Tl2(SeO3)3 (P21/c): theory against experiment

### Volume
| source | value | notes |
|---|---|---|
| r2SCAN | 16.1 Å³/atom | calculated |
| r2SCAN+rVV10 | 15.17 Å³/atom | calculated |
| experiment | 15.23 Å³/atom | 120 K, diffraction |